DFT results

zirconium nitride (ZrN) (P63/mmc), in the unit cell of TaN / DFT-r2SCAN / K_0 409 GPa [measured: unstrained ZrN (Fm-3m): bulk modulus 248 GPa]
B20 cobalt monosilicide (P213), (001) plane strained biaxially by -3% / GFN1-xTB (tight binding) (remark: without LO-TO splitting) / highest optical phonon frequency at Γ 471 cm-1 [measured: unstrained CoSi (B20 cubic, P213): highest zone-centre phonon 423.4 cm⁻¹ (single crystal, 40 K, inelastic neutron scattering)]
yttrium niobate (YNbO4) (P2/c), (010) plane strained biaxially by +2% / RPBE / volume 13 A^3/atom [measured: unstrained YNbO4 (C2/c): volume 12.22 Å³/atom (diffraction)]
RuCo (Pm-3m) / DFT-r2SCAN (remark: doubtful) / formation energy per atom 0.2 eV per atom